First-principles data

Calculations on Sn2ScGe (Cmcm) with WC yield a calculated E_g of 0.0 eV. Calculations on Li2In4Bi2SeS3 (C2) with PBEsol yield a calculated E_g of 0.0 eV. With WC, we obtain for GaAgV4C2 (11-20) (P-6m2) (5.8 Å film) a calculated E_g of 0.0 eV. Calculations on SnS2 (110) (I-42d) (8.1 Å film) with HSE06 yield a calculated E_g of 2.8 eV. Experimentally, SnS2 (P-3m1) has a band gap of 2.1 eV (n-type). Calculations on CoLaGe2Si (Fmm2) with AM05 yield a calculated E_g of 0.0 eV. Calculations on rhombohedral BiI3 with rVV10 yield a calculated E_g of 2.1 eV. Experiment gives BiI3 (R-3) a band gap of 1.69 eV (optical absorption). Calculations on a (11-20) film of LiZrSe2 (about 11 Å thick, with Te for the outermost Se) with r2SCAN yield a calculated E_g of 0.0 eV. Calculations on Cd2RaP2 (P-3m1) with N12-SX yield a calculated E_g of 1.4 eV. With HSEsol, we obtain for Ni3PtCo (11-20) (R3m) (5.1 Å film) a calculated E_g of 0.0 eV. Calculations on CoHf2Si2 (C2/m) with EV93 yield a calculated E_g of 0.0 eV. Calculations on the (11-20) surface of TiNbMo (P3m1) (4.5 Å film) with r2SCAN+D3(BJ)-ATM+SOC yield a calculated E_g of 0.0 eV. Calculations on Ni3Co3Fe (11-20) (R3m) (3.7 Å film) with optPBE-vdW yield a calculated E_g of 0.0 eV. With HSE06, we obtain for Al5RuNbTi (P4/mmm) a calculated E_g of 0.0 eV. Calculations on IrRu2Hf3 (101) (P4/mmm) (9.2 Å film) with HSEsol yield a calculated E_g of 0.0 eV. Calculations on Al3Ga2RuSc3 (10-10) (P-62m) (22.9 Å film) with PBEsol yield a calculated E_g of 0.0 eV. Calculations on the (110) surface of Y3Ru2In (P4/mmm) (9.7 Å film) with PBEsol yield a calculated E_g of 0.0 eV.